First-principles data

We ran r²SCAN on Sr2Pt6Si (space group C2/m) (-1.5% uniaxial strain along [100]) and found that its maximum distance from Pt to its first-shell neighbors is 3.189 Å and its ⟨ε_⊥⟩ is 0.491 %. We ran r²SCAN on Ge9Sn (space group #82) (-0.8% (001) biaxial strain) and found that its calculated E_g (direct) is 0.171 eV. Experiment gives Ge0.9Sn0.1 (alloy, Fd-3m) a smallest direct gap of 0.53 eV (film, 59 nm, 82 K, photovoltage spectroscopy). When SnBi4Se4 (space group #12) is calculated with r²SCAN, the average volume per atom is 32.1 A^3/atom. We ran PET-OMat-S (machine-learned potential) on TiIrScSi2 (space group #12) and found that its modulus of rigidity (Hill average) is 79.41 GPa, its E_Hill is 201.8 GPa, its polycrystalline Poisson's ratio ν (Hill average) is 0.270, its aggregate compressional wave velocity V_P is 5.986 km s⁻¹, its polycrystalline transverse sound velocity is 3.358 km s⁻¹ and its θ_D^el is 440.7 K. When Cu6HfY2 (space group #191) is calculated with PBEsol, the minimum optical phonon frequency ω_min at the Γ point (imaginary modes negative) is 78.40 cm^-1. When LiGdMg2 (space group #139) (constrained to the Mg2GdAg lattice) is calculated with PBEsol+U, the calculated bandgap energy is 0.00 eV. When ZnPt5 (space group #123) is calculated with vdW-DF-C09, the electronic DOS in a window of about ±0.2 eV centered on the Fermi energy is 1.254 states/eV per atom. When FePtF6 (space group R-3) is calculated with PBEsol+DMFT, the largest long-lived d-shell local moment in the paramagnetic state is 3.832 Bohr magnetons and the largest instantaneous d-shell magnetic moment is 3.859 Bohr magnetons. We ran r²SCAN on PtLiRbF6 (space group #149) (remark: doubtful) and found that its effective mass of electrons is 7.59 mₑ. We ran vdW-DF2 on Cl (space group #139) and found that its average volume per atom is 25.3 A^3/atom. In the lab, Cl (Cmce) shows a volume of 27.53 Å³/atom (22 K, diffraction). When Li5NI2 (space group Immm) is calculated with B3LYP, the calculated E_g (direct) is 4.237 eV. When In2Cd2AuIr (space group #123) is calculated with LDA (remark: doubtful: it includes the strain energy of another functional's geometry), the E_f is 0.01 eV per atom.